First-principles data

hcp Tc in P63/mmc; RPBE; C33: 524 GPa; C44: 114 GPa; C66: 122 GPa
BSb in F-43m; LDA; cell length a: 5.183 angstrom
K2EuSiSe5 in P2_1/c; revPBE; m_spin(Eu): 6.83 μ_B
In2BP3O12 in P63/m; HSE06+D3; average volume per atom: 12.4 A^3/atom [measured: volume 12.42 Å³/atom (293 K, diffraction)]
Ba5(BO3)3F in Pnma; r²SCAN; ΔH_f: -3.14 eV/atom
Ca3ZrSi2O9 in P21/c; r²SCANh; cell length a: 7.362 angstrom; b-axis lattice constant: 10.162 angstrom; c: 10.412 angstrom; lattice angle β: 91.10 °
IrSn2 in Fm-3m; OFR2; cell length a: 6.344 angstrom [measured: a = 6.338 Å (fluorite type)]
C15 ZrFe2; r²SCAN; modulus of elasticity in shear (isotropic): 86.0 GPa; isotropic Young's modulus: 212 GPa; isotropic Poisson ratio ν: 0.234; C12: 84.3 GPa; C13: 84.3 GPa; C44: 95.9 GPa [measured: shear modulus 73.9 GPa (polycrystal, sound velocities), Young's modulus 186 GPa (polycrystal, sound velocities), Poisson's ratio 0.26 (polycrystal, derived from the sound-velocity E and G of Okada et al.)]
lanthanum nickel dicarbide (LaNiC2) in Amm2; rVV10; average volume per atom: 14.3 A^3/atom
B2 RuGa in Pm-3m; LAK; cell length a: 3.039 angstrom [measured: a = 3.01 Å (CsCl type)]
Ba2V2Te2O11 in P2_1/m; RPBE; average volume per atom: 18.4 A^3/atom [measured: volume 16.18 Å³/atom (293 K, diffraction)]
ytterbium dititanate (Yb2Ti2O7) in Fd-3m; r²SCAN+D3; net spin moment: 0.18 μB/atom